Calculated properties

Q: What does HSE06 give for RhSrZn (P4/nmm)?
A: The density of states N(E) averaged over approximately EF ± 0.2 eV is 0.375 states/eV per atom.

Task: estimate the HSE06 result for CsNaS (P42/mmc).
Answer: mean atomic volume 36.8 Å³/atom
Experimentally, CsNaS (P4/nmm) has a volume of 30.43 Å³/atom (diffraction).